trigonal Zn$_{3}$Be$_{3}$Se$_{4}$Te$_{2}$ in P3m1 | PET-OMAD-S (machine-learned potential) | ΔE$_{f}$ -0.5 eV per atom
monoclinic C$_{10}$H$_{4}$F$_{3}$NO$_{2}$S in P2$_{1}$/c, at 8 GPa | r2SCAN+D3(BJ) | maximum first-shell F–neighbour separation r$_{max}$ 1.349 Å | (V − V$_{0}$)/V$_{0}$ -22.16 %
Rb2SCl4 in I4/mmm | PBEsol | bulk modulus B 12 GPa
trigonal HfSrTeO$_{6}$ in P312, on the lattice of SrPtTeO6 | N12 | bulk modulus B 113 GPa
tetragonal Ta$_{2}$SrO$_{6}$ in P4/mmm, +1% biaxial strain in the (001) plane | HSE06+BSE | median energy of optical excitations 6.419 eV
monoclinic IrAg$_{2}$BaF$_{8}$ in P2/m | SevenNet-0 (machine-learned potential) | bulk modulus B 31 GPa
tetragonal AuPt$_{6}$Fe in I4/mmm | r2SCAN (remark: doubtful: it includes the strain energy of another functional's geometry) | ΔE$_{f}$ -0.1 eV per atom
TiSnPtSe6 in P3m1, -1% uniaxial strain along [1-100] | r2SCAN+rVV10 | DOS near E$_{F}$ (about ±0.2 eV) 0.135 states/eV per atom
tetragonal Cu$_{2}$SrGeTe$_{4}$ in I$\bar{4}$2m | PBEsol | bulk modulus B 41 GPa
C16H48Ge4Al2P2 in P-1 | BLYP+D3(BJ) (remark: doubtful) | hole effective mass m$_{h}$* harmonically averaged over directions 3.785 mₑ
anti-CdCl2-type Cs$_{2}$O, +3% biaxial strain in the (0001) plane | r2SCAN+D3(BJ) (remark: doubtful: it relaxed to a cell whose proportions differ from the given one's by over 8%) | atomic volume 34 Å3/atom [observed: unstrained Cs2O (R-3m): volume = 33.10 Å³/atom (diffraction)]
monoclinic MoSr$_{3}$O$_{6}$ in P2$_{1}$/c | CHGNet 0.3.0 (machine-learned potential) | atomic volume 15 Å3/atom
rhombohedral Ga$_{2}$SSe$_{2}$ in R3m | optB88-vdW (remark: doubtful: it includes the strain energy of another functional's geometry) | ΔE$_{f}$ -0.5 eV per atom
rhombohedral Au$_{2}$PdMg$_{4}$ in R$\bar{3}$m | PET-OMat-S (machine-learned potential) | bulk modulus B 68 GPa
tetragonal AlAgRhTi in I$\bar{4}$m2 | PET-OMat-S (machine-learned potential) | minimum optical phonon frequency ω$_{min}$ at the Γ point (imaginary modes negative) 102.7 cm-1
Au2GeSe3 in Cmc21 | PBEsol | hole effective mass m$_{h}$* harmonically averaged over directions 0.677 mₑ | ΔE (vs. Cc phase) 19.82 meV/atom
RuCu2O2F4 in C2/m | r2SCAN | hole effective mass m$_{h}$* harmonically averaged over directions 2.282 mₑ | median energy of optical excitations 1.216 eV
tetragonal Ni$_{15}$CoFe$_{4}$ in P4/mmm | MEAM (force field) (remark: without LO-TO splitting) | highest optical phonon frequency at Γ 307 cm-1
tetragonal ordered Sn$_{0.5}$Si$_{2.5}$N$_{4}$ in I$\bar{4}$ | GFN1-xTB (tight binding) | bulk modulus B 182 GPa
orthorhombic Pb$_{2}$Mg$_{2}$CsAs$_{3}$ in Pmmm | vdW-DF (remark: doubtful: it includes the strain energy of another functional's geometry) | ΔE$_{f}$ -0.3 eV per atom
trigonal CrNb$_{3}$Zr$_{2}$N$_{6}$ in P3m1 | PBEsol | ΔE$_{f}$ -1.3 eV per atom
rhombohedral PbMgSSe in R3m, +2.4% uniaxial strain along [0001] | PET-OMat-S (machine-learned potential) | atomic volume 24 Å3/atom
monoclinic Cd$_{2}$Be$_{2}$Se$_{3}$Te in C2 | PBEsol | minimum optical phonon frequency ω$_{min}$ at the Γ point (imaginary modes negative) 54.39 cm-1 | average ε$_{∞}$ 7.419 | orientationally averaged refractive index in the long-wavelength limit 2.724
monoclinic C$_{2}$H$_{5}$O$_{3}$Re in P2$_{1}$/c, at 3 GPa | HSE06+D3 | maximum first-shell O–neighbour separation r$_{max}$ 1.704 Å | (V − V$_{0}$)/V$_{0}$ -15.52 %
trigonal Cu$_{2}$Ni$_{3}$Ir in P$\bar{3}$m1 | PET-OMat-S (machine-learned potential) | minimum optical phonon frequency ω$_{min}$ at the Γ point (imaginary modes negative) 89.68 cm-1
triclinic C$_{6}$H$_{2}$B$_{2}$Cl$_{2}$O$_{4}$ in P$\bar{1}$, at 6 GPa | HSE06+D3 | calculated lowest direct band-gap energy E$_{dir}$ 4.325 eV
monoclinic Pt$_{2}$ZrSe$_{6}$ in C2/m, +1.2% biaxial strain in the (001) plane | vdW-DF-C09 | calculated E$_{g}$ 0.5 eV
tetragonal Cu$_{12}$NbTi$_{2}$ in I4/m, at 5 GPa | PET-OMat-S (machine-learned potential) | atomic volume 12 Å3/atom
orthorhombic AuCo$_{2}$Lu$_{2}$YMg$_{3}$ in Amm2 | PET-OMat-S (machine-learned potential) | atomic volume 20 Å3/atom
hexagonal Co$_{6}$NiGe in P$\bar{6}$m2, +0.75% biaxial strain in the (0001) plane | HSE06 | magnetic moment per atom 1.5 μB/atom
Ti2FeIr2PdZnGa in I212121, -2.4% uniaxial strain along [100] | PBEsol | cell length a 5.808 Å | unit cell dimension b 5.680 Å | lattice parameter c 13.10 Å | theoretical density 11.95 g/cc | average nearest-neighbor distance 2.575 Å | minimum first-shell coordination distance d$_{min}$ of Zn 2.584 Å
rhombohedral GeTiSe$_{3}$ in R$\bar{3}$, at 1.5 GPa | HSE06+D3(BJ) (remark: doubtful: a missing or small moment may come from starting with too little spin, or none) | magnetic moment per atom 0.0 μB/atom